crystal  space group  case  functional  result  experiment
BiSb3Te6  -  two-dimensional structure  DFT-PBE  formation enthalpy -0.15 eV/atom  -
cubic LiBr  F-43m, cubic  -  PBE+D3  V/N 24.3 Å³/atom  LiBr (Fm-3m): volume 20.81 Å³/atom (diffraction)
LaYAl2O6  R32  -  PBE0@PBE  calculated band gap 7.38 eV  -
tetragonal SrPbTi2O6  P4/mmm, tetragonal  -  DFT-PBE  V/N 12.3 Å³/atom  -
tetragonal Ta2Ag  I4/mcm, tetragonal  lattice fixed to that of Ta2Ni  DFT-PBE  mean distance to the closest neighbouring atom 2.560 Å; Ag-site bond length averaged over the 10 nearest neighbours 2.622 Å  -
rhombohedral Pb3LaTa3O12  R3m, rhombohedral  -  DFT-PBEsol  formation enthalpy -2.50 eV/atom  -
Hf3VB4  Pm  -  DFT-PBE  formation enthalpy -0.69 eV/atom  -
orthorhombic HfZrTi2Si8  Amm2, orthorhombic  -  DFT-PBEsol  electronic density of states near the Fermi level (within about 0.4 eV) 0.270 states/eV per atom; G_H 108.4 GPa; VRH-averaged elastic modulus E 258.2 GPa; Poisson's ratio (Voigt–Reuss–Hill average) 0.191; speed of sound (longitudinal, polycrystalline) 7.221 km s⁻¹; v_t (polycrystal) 4.464 km s⁻¹  -
tetragonal Sr2TiSnO6  P4/mmm, tetragonal  -  DFT (r2SCAN)  formation enthalpy -2.98 eV/atom  -
trigonal Ge2As2Te5  P-3m1, trigonal  -0.75% uniaxial deformation along [11-20]  rev-vdW-DF2  V/N 27.6 Å³/atom  -
tetragonal BaNbMnSb2  I-4m2, tetragonal  -  optB88-vdW  total magnetic moment per atom 0.42 μ_B/atom  -
hexagonal LaNi2  P6/mmm, hexagonal  lattice fixed to that of LaAg2  DFT (LDA)  total magnetic moment per atom 0.00 μ_B/atom  -